Calculated properties

crystal; space group; observed; theory; remark; result
C14H8Se2; No. 14; volume = 12.07 Å³/atom (298 K, diffraction); HSE06+D3; -; volume 12 Å³/atom
Zn3Y5; No. 193; -; PBEsol; -; energy of formation -0.2 eV/atom
GaNiRu2Zr4; No. 166; -; LDA; -; density of states within about 0.2 eV of the Fermi level 0.802 states/eV per atom
Hg2Cd2MgSe5; No. 20; -; B3PW91; doubtful: it includes the strain energy of another functional's geometry; energy relative to the I-4m2 order 1.563 meV/atom